Crystal; Symmetry; System; expt.; Theory; Remark; Result
Ga5P4As; Imm2; (100) surface, 5.9 Å film; -; LDA; -; electron affinity 5.07 eV
SiGe; P3m1; neutral Cu interstitial, 32-atom cell, Ge-rich; -; PBE; -; formation energy 1.47 eV
Ga2Te5; I4/m; -; -; PET-OMat-S (machine-learned potential); -; volume 34.0 Å³/atom
CoFe(11-20) surface; P-6m2; t_film = 7.3 Å; -; PBEsol; doubtful; "mean distance to the nearest neighbour 2.313 Å; distance between the film's outermost nuclei 5.881 Å; shortest distance between two atoms 2.290 Å"
In4Li5; -; (0001)-cut slab, thickness ≈ 9 Å, indexed as {111} in the underlying cubic cell, Zn substituted for the outermost Li; -; WC+SOC; doubtful; density of states within about 0.2 eV of the Fermi level 0.320 states/eV per atom
Al2GaP3(11-20) surface; P3m1; t_film = 7.7 Å; -; PBEsol; -; electron affinity 4.41 eV
In2BrI; Amm2; (010) surface, 4.6 Å film; -; LDA; -; electron affinity 3.65 eV
Cu3Ni; Pm-3m; (111) surface, 4.1 Å film; bulk Cu0.75Ni0.25 (alloy, Fm-3m): band gap = 0 eV (metallic, no gap); r2SCAN+rVV10; -; theoretical band gap 0.00 eV
hcp Rh(0001) surface; -; t_film = 11.0 Å; bulk Rh (Fm-3m): band gap = 0 eV (a metal, no gap); revPBE; -; theoretical band gap 0.00 eV
F4MgZn; Cmmm; neutral Va_Mg defect, biaxially strained by -2% in the (001) plane (tetragonal {001}), cell of 24 atoms; -; PBEsol; -; largest spin moment on one atom 0.240 μB
Cd2Cl6Hg; -; neutral Va_Cd defect in a sheet, supercell of 27 atoms; -; LDA; -; "net spin moment of the cell 1.982 μB; largest spin moment on one atom 0.145 μB"
NbPdS6Ta; Cm; -; -; PBE+D3(BJ); -; "lattice constant a 11.56 Å; lattice constant b 3.240 Å; lattice constant c 9.820 Å; density 5.696 g/cm³; mean distance to the nearest neighbour 2.399 Å; β of the conventional cell 114.8 °"
HfS4Sn; P2/m; -; -; r2SCAN+D3(BJ); -; "density 5.146 g/cm³; mean distance to the nearest neighbour 2.544 Å; mean distance from Hf to its 6 nearest neighbours 2.555 Å; mean distance from Sn to its 6 nearest neighbours 2.569 Å"
MoN2V(11-20) surface; P-6m2; t_film = 4.2 Å; -; r²SCAN; doubtful: it includes the strain energy of another functional's geometry; surface energy 2.69 J/m2
IrSi2Ta(100) surface; Pmn2_1; t_film = 4.1 Å; -; PBE; -; surface energy 1.33 J/m2
Cs2HgI6Pd; I4/mmm; neutral Va_Hg defect, supercell of 40 atoms; -; HSE06@PBE; -; "theoretical widest gap near the Fermi level 0.516 eV; theoretical gap between filled and empty levels 0.516 eV"
CdHg2Se3; P3m1; Ag_Hg defect (site 1 of 2), 1 of 8 replaced; -; PBEsol; doubtful; "net spin moment of the cell 0.205 μB; largest spin moment on one atom 0.019 μB"
monoclinic InSe; C2/m; atomically thin sheet, 3L; -; PBE+D3(BJ); -; cleavage energy 0.54 J/m2
wurtzite AsGa; -; -; AsGa (F-43m): band gap = 1.37 eV (surface-barrier photoresponse); r2SCANh; -; "theoretical widest gap near the Fermi level 1.583 eV; theoretical gap between filled and empty levels 1.583 eV"
InGaSe2; P-3m1; sheet, 4 layers; -; HSE06@PBE; -; ionization energy 5.46 eV
Ge3N8Si3; P-6; C_N defect (next to 3 Si), 1 of 16 replaced; -; PBEsol; doubtful; net spin moment of the cell 0.999 μB
α-GeS; -; atomically thin sheet, number of layers: 1; GeS (orthorhombic layered, Pnma): ionisation energy = 5.74 eV (XPS); LDA; doubtful: it relaxed to a cell whose proportions differ from the given one's by over 8%; ionization energy 4.74 eV
GeS2Sb2Te2; R3m; neutral Va_Te defect (3-fold site), supercell of 28 atoms; -; PBE+rVV10L; -; "theoretical widest gap near the Fermi level 0.346 eV; theoretical gap between filled and empty levels 0.346 eV"
orthorhombic NiSi(001) surface; Pnma; t_film = 10.9 Å; bulk NiSi (Pnma): band gap = 0 eV (metallic, no gap); LDA; -; theoretical band gap 0.00 eV
C3Hf4N(11-20) surface; R-3m; t_film = 4.9 Å; -; PBEsol; -; "mean distance to the nearest neighbour 2.229 Å; distance between the film's outermost nuclei 3.233 Å; shortest distance between two atoms 2.203 Å"
In5Sb3; I4/mmm; -; -; PBE; -; theoretical band gap 0.00 eV
AuCoSe4(010) surface; P2_1/c; t_film = 12.0 Å; -; PBE; -; "mean distance to the nearest neighbour 2.441 Å; distance between the film's outermost nuclei 10.70 Å; shortest distance between two atoms 2.327 Å"
Ti3IrSi4; Pm; -; -; r²SCAN; -; "lattice constant a 4.915 Å; lattice constant b 3.761 Å; lattice constant c 6.219 Å"
Ga4RbSe4Te4Tl3; C222; -; -; PBEsol; -; "density 6.644 g/cm³; mean distance to the nearest neighbour 2.717 Å; lattice constant a 11.45 Å; lattice constant b 11.80 Å; lattice constant c 6.676 Å; mean distance from Tl to its 10 nearest neighbours 3.455 Å"
As2Te3; C2/m; atomically thin sheet, number of layers: 1; -; LDA; -; ionization energy 4.93 eV
Li2MgSi; P-43m; Zn_Li defect (site 1 of 3), 1 of 16 replaced; -; r²SCAN; doubtful; substitution energy 0.99 eV
α-MoSi2(001) surface; -; t_film = 7.9 Å; -; PBE; -; density of states within about 0.2 eV of the Fermi level 0.512 states/eV per atom